With GFN1-xTB (tight binding), we obtain for α-Si$_3$N$_4$ (+1.5% [1$\bar{1}$00] uniaxial strain, lateral dimensions fixed) (remark: doubtful) a directional harmonic mean hole mass ⟨1/m$_h$*⟩⁻¹ of 2.378 m₀.

Calculations on Zn$_3$SeTe$_2$ [P3m1, trigonal] with AM05 yield an average volume per atom of 26.3 Å³/atom.

Calculations on rock-salt AlAs [Fm$\bar{3}$m, cubic] with DFT-PBEsol (remark: without LO-TO splitting) yield a highest Γ-point phonon frequency of 195 1/cm. Experiment gives AlAs (zinc blende, F-43m) a highest zone-centre phonon of 363 cm⁻¹ (Raman).

With optB88-vdW, we obtain for TaVN$_2$ [P4/mmm, tetragonal] a DOS within ~0.2 eV of E$_F$ of 0.680 states/eV per atom, a spin polarization near the Fermi level of 30.60 % and a maximum local spin moment of 1.026 Bohr magnetons.

Calculations on TmNiAs [F$\bar{4}$3m, cubic] with DFT-r2SCAN yield an average volume per atom of 18.2 Å³/atom.

With DFT-PBEsol, we obtain for Li$_2$MgGa [P6$_3$/mmc, hexagonal] an average volume per atom of 18.7 Å³/atom.

Calculations on Ta$_3$CN$_2$ [Amm2, orthorhombic] (-0.5% (001) biaxial strain) with DFT-PBE yield a unit cell dimension a of 2.921 Å, a b-axis lattice constant of 9.186 Å, a lattice parameter c of 5.241 Å, a D$_{calc}$ of 13.77 g cm⁻³, an avg. NN distance r$_{NN}$ of 2.100 Å and a minimum first-shell coordination distance d$_{min}$ of Ta of 2.047 Å.

Calculations on PbSiCl6 [C2] (+1.2% uniaxial strain along [100]) with HSE06@PBE yield a computed bandgap energy of 4.59 eV.

With DFT (LDA), we obtain for BeCd$_3$Zn$_2$S$_6$ [P3m1, trigonal] a computed bandgap energy of 1.25 eV.

Calculations on TiCoSi [P$\bar{6}$2m, hexagonal] with DFT (LDA) yield a DOS within ~0.2 eV of E$_F$ of 0.722 states/eV per atom.

Calculations on TlVW$_2$O$_8$ [Imma, orthorhombic] with PBE+U yield a formation enthalpy of -2.11 eV per atom.

With rev-vdW-DF2, we obtain for hexagonal BN (-2.4% [1$\bar{1}$00] uniaxial strain, lateral dimensions fixed) (remark: doubtful) a directional harmonic mean hole mass ⟨1/m$_h$*⟩⁻¹ of 0.984 m₀.

With HSE06@PBE, we obtain for ordered CdS$_{0.5}$Se$_{0.5}$ [P$\bar{4}$m2, tetragonal] (-1.2% (001) biaxial strain) a computed bandgap energy of 1.50 eV.

With RPBE, we obtain for VOSe [Pmn21] a DOS within ~0.2 eV of E$_F$ of 0.546 states/eV per atom, a spin polarization near the Fermi level of 68.17 % and a maximum local spin moment of 1.347 Bohr magnetons.

With DFT-PBE, we obtain for Mn3Fe9Co4 [Pmmm] (+1.5% uniaxial strain along [001]) an average volume per atom of 11.4 Å³/atom.

With rSCAN, we obtain for wurtzite MgSe [P6$_3$mc, hexagonal] a formation enthalpy of -1.48 eV per atom. In the lab, MgSe (phase not stated) shows a formation enthalpy of -272.9 kJ/mol.